Computed values

r2SCANh predicts that In2Al2STe3 (P3m1, no. 156) (+2% biaxial strain in the (0001) plane, other dimensions held) has a calculated smallest direct gap of 1.142 eV.
AM05 predicts that Cs2Rb2HgSb2 (R-3m) (on the lattice of Cs2K2HgSb2) has a calculated smallest direct gap of 1.121 eV.
revPBE0 predicts that NiN4H6O4 (C2/m, no. 12) (at 2 GPa) has an onset of strong absorption (10 per μm) of 5.041 eV, a reflectance at 589 nm of 8.460 %, a refractive index at 589 nm of 1.820, an extinction coefficient at 589 nm of 0.000, a refractive index at 193 nm of 1.971 and an extinction coefficient at 193 nm of 1.044.
PET-OMat-S (machine-learned potential) predicts that ordered W1.5Mo1.5Pt (P-4m2, no. 115) (+2.4% biaxial strain in the (001) plane, other dimensions held) has an energy relative to the unstrained cell of 29.27 meV/atom and a mean in-plane stress, positive in tension of 11.87 GPa.
GGA-PBEsol predicts that NiAgCuAl (Pmmm, no. 47) (+3% biaxial strain in the (001) plane) has a density of states within about 0.2 eV of the Fermi level of 0.433 states/eV per atom, a mean Fermi velocity of 5.726 10⁵ m/s and a mean in-plane stress, positive in tension of 4.783 GPa.
HSE predicts that Mg2CoCuO6 (R3, no. 146) has a magnetic moment of 0.40 μB/atom.
HSE predicts that 8H-SiC (P63mc) has a calculated band gap of 2.69 eV. As measured, it has a band gap of 2.8 eV (8-layer polytype, optical).
GGA-PBEsol predicts that Cu2PbS3 (Cc, no. 9) has a formation energy of -0.25 eV/atom.
rev-vdW-DF2 predicts that Ge2Te3 (P-31m, no. 162) has a density of states within about 0.2 eV of the Fermi level of 0.441 states/eV per atom.
MS0 gives GaAlAsSb (P2/m) a formation energy of -0.13 eV/atom.
r²SCAN predicts that monoclinic barium bismuthate (C2/m, no. 12) (at 12 GPa) has a calculated band gap of 0.32 eV.
MGGAC gives Cs2RbFeF6 (I4/m, no. 87) (spins ferromagnetic) a largest spin moment on one atom of 4.331 μB.
EAM (force field) predicts that FePt6Ag (I4/mmm, no. 139) has an elastic Debye temperature of 275.2 K.
r2SCAN+D3(BJ) gives copper(I) dicyanamide (Cmcm, no. 63) an electron effective mass of 0.37 m_e.
HSE06+D3 predicts that In5Ga3Te4Se4 (P3m1, no. 156) (-1.5% biaxial strain in the (0001) plane, other dimensions held) has a mean distance to the nearest neighbour of 2.640 Å, a shortest distance from Ga to its first shell of neighbours of 2.538 Å and a longest distance from Ga to its first shell of neighbours of 2.647 Å.
r²SCAN gives Ir3Pt2Al5 (P4/mmm, no. 123) (+1% biaxial strain in the (001) plane) a calculated band gap of 0.00 eV.
EAM (force field) predicts that NiAgCo3 (Cm) has a volume of 12.5 Å³/atom.
r²SCAN gives Ti2TaCr (P4/mmm, no. 123) a density of 8.690 g/cm³, a mean distance to the nearest neighbour of 2.668 Å, a lattice constant a of 3.031 Å, a lattice constant c of 6.836 Å and a mean distance from the Cr site to its 8 nearest neighbours of 2.588 Å.
GGA-PBEsol gives Ta6AlGa (Amm2) a formation energy of -0.15 eV/atom.
r2SCAN+D3(BJ) gives C3H3FN2O3 (P2_1/m, no. 11) a bulk modulus of 10 GPa.
HSE predicts that Ag3AuHg2O8 (P-1, no. 2) has a lattice constant a of 5.985 Å, a lattice constant b of 5.999 Å, a lattice constant c of 6.558 Å, a density of 9.628 g/cm³, a mean distance to the nearest neighbour of 2.049 Å and a shortest distance from Hg to its first shell of neighbours of 2.453 Å.
HSE gives Mg2Ti2Ir2InAl (P-4m2, no. 115) (+1% biaxial strain in the (001) plane) a volume of 15.7 Å³/atom.
r2SCAN+rVV10 predicts that RuW3Ni2Ag2Al8 (Fmmm, no. 69) (on the lattice of RuW3Ni2Cu2Al8) has a calculated band gap of 0.00 eV.
HSE gives LaZr2Al (Cmcm, no. 63) a density of states within about 0.2 eV of the Fermi level of 0.970 states/eV per atom.